Simulation summary

crystal; space group; expt.; theory; remark; formation energy [eV per atom]
KUF6; R-3; KUF6 (C2/m): formation enthalpy -2715 kJ/mol (298.15 K, solution calorimetry); HSE06 hybrid DFT; -; -3.7
tetragonal MnCuNi₂Al₄; P4/mmm; -; HSE06 hybrid DFT; doubtful: it includes the strain energy of another functional's geometry; -0.4
monoclinic IrSbP; P2₁/c; -; r2SCAN meta-GGA; -; -0.7
monoclinic Pd₈SbP₂; C2/m; -; HSE06 hybrid DFT; -; -0.7
trigonal GePbC; P3̄m1; -; optB88-vdW; doubtful: it includes the strain energy of another functional's geometry; 0.8
cubic V₃GaC; Pm3̄m; -; HSE06 hybrid DFT; doubtful; -0.5
trigonal Ga₃NAs₂; P3m1; -; DFT (PBEsol); -; -0.1
monoclinic Li₄CdN₂; C2/m; -; r2SCAN meta-GGA; -; -0.4
tetragonal AlCrRh₄Ga₂; P4/mmm; -; SevenNet-l3i5 (machine-learned potential); -; -0.6
Hf4Au4BiSb3; Fmm2; -; r²SCAN+D3(BJ); -; -0.3
CuSnS3; R-3; -; DFT-LDA; doubtful: it includes the strain energy of another functional's geometry; -0.3
In4STe5; C2/m; -; HSE06 hybrid DFT; -; -0.3
triclinic C₂₄H₁₀F₂₄N₁₀Co₂; P1̄; -; HSE06 hybrid DFT; doubtful: it includes the strain energy of another functional's geometry; -0.8
orthorhombic NbRuIrCu; Pmmm; -; PET-OMAD-S (machine-learned potential); -; -0.2
orthorhombic Ge₂TiSiO₈; Pmmm; -; MACE-MPA-0+D3(BJ) (machine-learned potential); -; -2.4
monoclinic Li₂BaGeSTeSe₂; Cm; -; AM05; -; -1.1
monoclinic Sc₂Pb₃Ge; Pm; -; r2SCAN meta-GGA; -; -0.3
orthorhombic AlB₂N₂P; Imm2; -; r2SCAN meta-GGA; -; -0.7
B20 rhodium monogermanide; P2₁3; RhGe (Pnma): formation enthalpy -113.8 kJ/mol (direct synthesis calorimetry); DFT (PBEsol); -; -0.6
orthorhombic Rh₂CuNiAl₂; Cmmm; -; r2SCAN meta-GGA; -; -0.3
Mg3RuPd2InPb2; Amm2; -; HSE06 hybrid DFT; -; -0.4
monoclinic BaAgN; C2/c; -; PET-OMat-S (machine-learned potential); -; -0.2
trigonal trizinc diantimonide; P3̄m1; Zn3Sb2 (phase not stated): formation enthalpy -30.5 kJ/mol, or -0.0632 eV/atom (298 K); PET-OMAD-S (machine-learned potential); -; 0.0
InGa4AlAs6; Pmm2; -; HSE06 hybrid DFT; -; -0.5
tetragonal MgZrCoRh; P4̄2m; -; r²SCAN+rVV10; -; -0.4
In5GaN5As; P3m1; -; vdW-DF-cx; -; -0.1
tetragonal Nb₃MnFe₂; P4/mmm; -; PET-OMat-S (machine-learned potential); -; -0.1
monoclinic CaAlCl₅; C2/c; -; DFT (PBEsol); -; -1.9
cubic magnesium polonide; F4̄3m; -; PBEsol+SOC; -; -0.4
Mn4Rh4Ir3PtSi4; P-43m; -; MACE-MPA-0 (machine-learned potential); -; -0.5
tetragonal CaCuTe₂; P4/mmm; -; WC; -; -0.5
rhombohedral sodium cyanide; R3m; NaCN (Fm-3m): formation enthalpy -87.5 kJ/mol (298 K); r2SCAN meta-GGA; -; -0.3